First-principles data

Cr2F5 [C2/c], -2.25% uniaxial deformation along [010] by revPBE -> largest spin moment on one atom 3.720 μB, energy relative to the unstrained cell 3.140 meV/atom, uniaxial stress, positive in tension -3.178 GPa [experimental value: unstrained Cr2F5 (C2/c): ordered moment 2.66 μB (for Cr, 2 K, neutron powder diffraction)]
Cr2CoO4 [F-43m], -1.5% biaxial strain parallel to (111) by r2SCAN meta-GGA -> largest spin moment on one atom 2.891 μB, energy relative to the unstrained cell 5.571 meV/atom, mean in-plane stress, positive in tension -5.548 GPa
Li3SbNi2O6 [C2/c] by HSEsol -> largest spin moment on one atom 1.675 μB [experimental value: Li3SbNi2O6 (C2/m): ordered moment 1.62 μB (for Ni, low-temperature neutron powder diffraction)]
Na4Li2Mn3O6 [C2/c] by PBE+U -> largest spin moment on one atom 4.510 μB
Ti3VO6 [R3] by r2SCAN meta-GGA -> largest spin moment on one atom 1.950 μB
VNiLiO4 [Cmcm] by DFT (PBE) -> largest spin moment on one atom 1.545 μB
Ti2NiCoO6 [R3] by revPBE -> largest spin moment on one atom 2.458 μB
α-Cr2O3, +1% biaxial strain parallel to (11-20) by DFT (PBEsol) -> largest spin moment on one atom 2.531 μB, energy relative to the unstrained cell 1.835 meV/atom, mean in-plane stress, positive in tension 3.439 GPa [experimental value: unstrained Cr2O3 (R-3c): ordered moment 2.8 μB (for Cr, 4.2 K)]
Sr6Y2Fe4O15 [C2] by r2SCAN meta-GGA -> largest spin moment on one atom 3.970 μB
BaEuNi4P4 [C2/m], +1.2% biaxial strain in the (100) plane by DFT (PBEsol) -> largest spin moment on one atom 6.488 μB, energy relative to the unstrained cell 1.371 meV/atom, mean in-plane stress, positive in tension 1.299 GPa
Pd4LaGd [F-43m] by DFT-LDA -> largest spin moment on one atom 6.858 μB
MnCuO2 [P-1], +2.4% biaxial strain parallel to (100) by DFT (PBE) -> largest spin moment on one atom 3.447 μB [experimental value: unstrained MnCuO2 (triclinic, magnetically ordered, P-1): ordered moment 3.05 μB (powder, for Mn, earlier neutron diffraction)]
MgGd2Si2 [P4/mbm] by PBE+U -> largest spin moment on one atom 6.940 μB
Pb2FeTaO6 [Fm-3m], +3% uniaxial strain along [111] by DFT (PBEsol) (remark: not the ground state) -> largest spin moment on one atom 4.003 μB, uniaxial stress, positive in tension 6.028 GPa [experimental value: unstrained Pb2FeTaO6 (alloy, R3m): ordered moment 3.08 μB (for Fe, 10 K, neutron powder diffraction)]
CuCl2, atomically thin sheet, isotropic in-plane strain of +2% by HSEsol -> largest spin moment on one atom 0.603 μB
CoGd2C4 [Ibam] by PBE+U -> largest spin moment on one atom 6.880 μB